Simulation summary

AgCuF4(001) surface in P2_1/c, 10.6 Å film by PET-MAD-S 1.6 (machine-learned potential) => surface energy γ 0.23 J m-2
orthorhombic calcium titanium trioxide(001) surface, 8.0 Å film by HSE => IP 7.13 eV
Mo2S3Se in Pmn21 by rev-vdW-DF2 => calculated widest gap in the density of states around EF 0.726 eV, calculated energy gap between occupied and unoccupied states 0.726 eV; vs observed: Mo2S3Se (alloy, P63/mmc): optical gap = 1.79 eV (1 layer, photoluminescence)
metallic silver(11-20) surface in R-3m, 7.1 Å film by r²SCAN => electronic density of states near the Fermi level (within about 0.2 eV) 0.251 states/eV per atom
gallium sesquioxide in R-3 by PW91 => calculated band-gap energy 2.75 eV; vs observed: Ga2O3 (C2/m): band gap = 4.8 eV
B2Te5(100) surface in I4/m, 3.8 Å film by PBEsol+D3(BJ) (remark: doubtful: the cell's symmetry or starting geometry may have kept it from a lower structure) => vacuum work function 4.97 eV
Zr2CN in P4/mmm by rSCAN => electronic density of states near the Fermi level (within about 0.4 eV) 0.228 states/eV per atom
MoGeSi in I4mm, As replacing Ge, 1 in 9 by GGA-PBE => a-axis length 3.278 Å, cell length c 8.102 Å, ⟨dNN⟩ (dopant site, 10-fold coordination) 2.698 Å, change in average atomic volume 0.280 %
ordered Sn0.5Ge0.5O2 in Pmn2_1 by DFT-LDA => calculated lowest direct band-gap energy E_dir 1.275 eV
B2 CoFe(110) surface in Pm-3m, 7.9 Å film by DFT-LDA (remark: doubtful) => spin polarisation near the Fermi level -54.94 %
Co6NiPtSi8 in R3 by GFN1-xTB (tight binding) => B0 155 GPa
cobalt metal, (111) thin film, about 8 Å thick, with Ru for the outermost Co by GGA-PBEsol => electronic density of states near the Fermi level (within about 0.2 eV) 1.534 states/eV per atom, spin polarisation near the Fermi level -8.32 %, maximum atom-resolved spin moment 1.121 μB